Compound, Space group, Theory, Remark, Theoretical bandgap energy [eV], experiment
Nd2CoGe2, C2/m, r2SCAN, 4f levels left out, 0.00, -
Sc2Rb3Cl9, "R-3c, No. 167", HSE06, -, 5.31, -
In2Te3, Cc, HSE06, -, 1.30, "In2Te3 (sphalerite, high-temperature, F-43m): band gap = 1.0 eV (298 K, approximate)"
SrTe3O8, "P42/m, No. 84", DD-r²SCANH with spin-orbit coupling, -, 4.42, -
perovskite HfBaS3, -, HSE06, -, 2.04, -
Ba8Ti3Nb4O24, P3m1, HSE06, -, 3.56, -
Sc15MgC8, P3m1, r2SCAN, -, 0.00, -
La2Sn2O7, Fd-3m, r²SCANh, -, 4.41, band gap = 4.3 eV (pyrochlore)
ZnK4P2, "R-3m, No. 166", HSE06, -, 1.63, -
ScZnKS3, "Cmcm, No. 63", HSE06, -, 3.18, -
Y2Mo4O15, P21/c, an optimally tuned hybrid with spin-orbit coupling, -, 5.74, "optical gap = 3.5 eV (roughly, from a Tauc plot for an indirect gap, at an unstated temperature, by diffuse reflectance, on a powder)"
Ga2Cu2SeS3, "C2, No. 5", HSE06, -, 1.99, "CuGaS1.5Se0.5 (alloy, I-42d): optical gap = 2.14 eV (absorption)"
Gd5Si2BO13, "Pm, No. 6", HSE06, -, 6.16, -
Sn15GeO32, "Fmmm, No. 69", r²SCANh, -, 2.78, -
HfK2Se3, "C2/m, No. 12", G0W0 with spin-orbit coupling, -, 3.29, -
Cd3Se2S, "Cc, No. 9", r²SCANh, -, 1.71, -
As2Te2Se, "R-3m, No. 166", vdW-DF3-opt2, -, 0.30, As2Te2Se (amorphous): optical gap = 0.89 eV (optical absorption edge)
Ni9ZnO10, "P-1, No. 2", r²SCAN+U+rVV10, -, 3.06, -
Al2Mo3Si4, "C2, No. 5", r2SCAN, -, 0.00, -
ZnMgO2, "Pmc21, No. 26", HSE06, -, 3.89, "Mg0.5Zn0.5O (alloy): band gap = 4.5 eV (film, metastable solid solution)"
cubic BAs, -, DD-RSH-CAM with spin-orbit coupling, -, 1.73, band gap = 1.8 eV (approximate value)
VLi7As4, "C2/c, No. 15", r2SCAN, -, 1.15, -
Zn4MgS5, "P3m1, No. 156", DD-r²SCANH with spin-orbit coupling, -, 4.11, -
scheelite YLiF4, -, HSE06, -, 10.33, band gap = 10.0 eV (scheelite)
ZrSe2S, "P21/m, No. 11", HSE06+D3, -, 1.09, -
In3AgZr4, "I4/mmm, No. 139", r2SCAN, -, 0.00, -
Ti2Ba3O7, "Fmm2, No. 42", HSE06, -, 3.87, -
Ba3Ga3NbSi2O14, P321, r2SCAN, -, 4.09, -
Bi3O2S3, I4/mmm, HSE06 with spin-orbit coupling, -, 0.38, -
SnCdCu2Te2Se2, "C2, No. 5", HSE06, -, 0.70, -
NaGe3Te4, "Cmmm, No. 65", r²SCAN+rVV10, -, 0.00, -
MgNaSb, "P4/nmm, No. 129", HSE06, -, 1.60, -